Calculated properties

Calculations on alpha-beryllia with r2SCAN+rVV10 yield an average sound velocity v_m of 8.18 km s⁻¹, a maximum speed of sound in any direction of 12.89 km s⁻¹, a minimum sound velocity over all directions of 6.99 km s⁻¹, an acoustic impedance Z (polycrystal) of 37.1 MRayl and a κ_min (Cahill, 300 K) of 1.95 W/m-K.

With DFT-LDA, we obtain for TcMo2VU8 (space group Pmmm, #47) a formation energy of -0.03 eV atom⁻¹.

Calculations on SrSe3 (space group P-421m, #113) (temperature: 300) with Boltzmann equation in r2SCAN+rVV10 yield a directionally averaged lattice thermal conductivity κ_L at 300 K from the r2SCAN phonon BTE of 1.14 W/m-K, a lattice thermal conductivity along the least conductive direction at 300 K (BTE, r2SCAN) of 1.13 W/m-K, a highest-to-lowest directional ratio of lattice thermal conductivity κ_l at 300 K obtained by solving the BTE with r2SCAN force constants of 1.02, a mean phonon Γ/ω (r2SCAN+vdW, 300 K) of 3.4 % and a relative coherence contribution to the lattice thermal conductivity at 300 K (dispersion-corrected r2SCAN) of 11 %.

Calculations on MoPrN3 (space group I41, #80) with HSE06 hybrid DFT (remark: 4f levels left out) yield a computed smallest direct band-gap energy E_g,dir of 1.62 eV.

With DD-r2SCANH, we obtain for Ti2Ca3O7 (space group Pnma, #62) a computed bandgap of 4.68 eV. In experiments on Ti2Ca3O7 (Cmc21), the band gap is 3.94 eV (single crystal, 300 K, optical absorption).

With r2SCAN meta-GGA, we obtain for CaB2O4 (space group P6/mcc) a high-frequency dielectric constant ε_∞ of 1.65, a lowest Γ-point optical vibrational wavenumber of -56 cm-1 and a maximum zone-center phonon frequency with LO-TO splitting of 1523 cm-1.

Calculations on ordered Sn0.5Ge0.5O2(1 0 0) surface (space group Cmmm, #65) with r2SCAN meta-GGA yield an ionization potential (IP) of 7.61 eV.

With HSEsol, we obtain for CdI (space group R-3m, #166) a computed smallest direct band-gap energy E_g,dir of 2.49 eV, a density ρ of 5.32 g/cm3 and an E_compound − E_competing phases of 48 meV atom⁻¹.

Calculations on La2BiO2 (space group Cmcm) (temperature: 300, bands: hse06, doping: 20) with Boltzmann transport at a constant relaxation time (r2SCAN's bands fitted to HSE06's, with spin-orbit coupling) yield a maximum p-type power factor at 300 K (τ = 10 fs) of 45.7 μW/(cm K²), a doping-optimized p-type power factor along the most favorable axis at 300 K for a 10 fs scattering time of 74.5 μW/(cm K²) and a ratio of the maximum p-type power factor along the best axis to the worst-axis power factor at the same carrier concentration and 300 K of 1000.

Calculations on Ga3Zn3Mo (space group R3, #146) with r2SCAN meta-GGA yield a density ρ of 7.66 g/cm3, a crystal binding energy relative to isolated atoms of 2.54 eV atom⁻¹ and a total DOS at the Fermi energy of 0.447 per eV per atom.

With r2SCAN meta-GGA, we obtain for lithium digermanate (space group Imm2, #44) a formation energy of -1.95 eV atom⁻¹.

With r2SCAN+U, we obtain for MnMgRb2F6 (space group Fm-3m, #225) (remark: the magnetic order is undecided) a net magnetic moment μ of 0.00 μ_B/atom.

Calculations on the (0001) surface of CaLuCuZn3As4 (space group P3m1) with r2SCAN meta-GGA yield a surface energy of 0.51 J/m^2.

Calculations on the (010) surface of Zn2Ge5N8 (space group Pmn21) with r2SCAN meta-GGA yield a surface energy of 1.25 J/m^2.

With r2SCAN meta-GGA, we obtain for Ni3Zr5Sc (space group Fmmm, #69) a net magnetic moment μ of 0.00 μ_B/atom.

With r2SCAN meta-GGA, we obtain for MnSr8Ge (space group P63/mmc, #194) a net magnetic moment μ of 0.00 μ_B/atom.

With HSE06 hybrid DFT, we obtain for Al3Mg2O6 (space group I-43m, #217) a computed smallest direct band-gap energy E_g,dir of 2.90 eV, a density ρ of 2.46 g/cm3 and an E_compound − E_competing phases of 127 meV atom⁻¹.

With TASK, we obtain for BeIn6As4Se4 (space group F-43m) a computed E_g,dir^TASK − E_g,fund^TASK of 0.00 eV.

Calculations on Bi3Na (space group Pm-3m, #221) with r2SCAN+rVV10 yield an average volume per atom of 29.5 Å³ per atom.

With a photodiode's simulation (drift-diffusion, with HSE06's gap and carriers and r2SCAN's spectrum), we obtain for CsZnInAs2 (space group I-4m2) a photodiode 3 dB bandwidth of 5.79 GHz, a bandwidth-efficiency product (BEP) of 0.82 GHz, a saturation current density J_sat of 2604.9 A/cm² and a QE at 940 nm of 14 %.

With r2SCAN meta-GGA, we obtain for Pt6YLu (space group Fm-3m, #225) a density ρ of 17.59 g/cm3, an E_compound − E_competing phases of 2 meV atom⁻¹, a crystal binding energy relative to isolated atoms of 6.38 eV atom⁻¹ and a total DOS at the Fermi energy of 0.74 per eV per atom.

Calculations on aluminum antimonide (space group F-43m, #216) with HSEsol yield a computed smallest direct band-gap energy E_g,dir of 2.36 eV, a computed band gap including spin-orbit coupling of 1.45 eV, a density ρ of 4.29 g/cm3 and an E_compound − E_competing phases of -262 meV atom⁻¹. Experimentally, AlSb (F-43m) has a smallest direct gap of 2.3 eV, a band gap of 1.6 eV (zincblende, 0 K) and a density of 4218 kg/m³ (298 K).

With r2SCAN meta-GGA, we obtain for the (100) surface of TaBO4 (space group I41/a) a surface energy of 0.77 J/m^2.

With LDA against the same mixture relaxed again, we obtain for Cr2SiO5 (space group I41/amd, #141) (compare: mixture) a ΔE_LDA vs. competing-phase mixture of 46 meV atom⁻¹.

Calculations on scheelite LLF with HSE06 hybrid DFT yield a computed smallest direct band-gap energy E_g,dir of 10.12 eV. In experiments on LiLuF4 (I41/a), the band gap is 11.0 eV (scheelite).

With HSE06 hybrid DFT, we obtain for TiCu4TeSe3 (space group R3m, #160) a computed smallest direct band-gap energy E_g,dir of 2.10 eV, a density ρ of 5.81 g/cm3 and an E_compound − E_competing phases of 13 meV atom⁻¹.

With r2SCAN meta-GGA, we obtain for AlCu3 (space group P63/mmc, #194) a B_0 of 152 GPa.

Calculations on ScBaSb2 (space group P21/c, #14) with optB86b-vdW yield a net magnetic moment μ of 0.00 μ_B/atom.

Calculations on GaSiP2ON5 (space group P1, #1) (temperature: 300) with r2SCAN meta-GGA yield a r2SCAN Boltzmann-transport lattice thermal conductivity κ_l along the best-conducting direction at 300 K of 45.82 W/m-K, a lattice contribution to the thermal conductivity at 300 K (directional average, single isotope per element, r2SCAN + BTE) of 40.11 W/m-K, a four-phonon scattering fraction for heat-carrying modes at 300 K from the Boltzmann transport equation with r2SCAN of 5.1 %, a cutoff MFP giving half of the total lattice thermal conductivity at 300 K by the BTE with the r2SCAN meta-GGA of 299.6 nm, a r2SCAN-BTE κ_l ∥ a at 300 K of 36.33 W/m-K and a BTE-calculated b-direction phonon thermal conductivity κ_ph at 300 K in r2SCAN of 33.29 W/m-K.

Calculations on RbXeF5 (space group Pnma) with r2SCAN+rVV10 yield a density ρ of 4.43 g/cm3 and a crystal binding energy relative to isolated atoms of 2.25 eV atom⁻¹.

Calculations on BeBr2 (space group Ibam) with HSE06+D3 yield a computed smallest direct band-gap energy E_g,dir of 6.67 eV, a density ρ of 3.61 g/cm3 and an E_compound − E_competing phases of -1089 meV atom⁻¹. As measured, BeBr2 (Ibam) has a density of 3.465 g/cm³ (orthorhombic, 298 K).

With r2SCAN+U with independent particles and r2SCAN+U's gap, we obtain for double perovskite Ca2FeOsO6 (space group P21/c) a variation of the optical absorption onset with polarisation of 0.02 eV, an ion-clamped dielectric constant within the independent-particle approximation (IPA) of 6.68, an absorption coefficient at 589 nm of 15.36 per μm and a theoretical maximum solar cell efficiency for a film 50 nm thick of 12.1 %.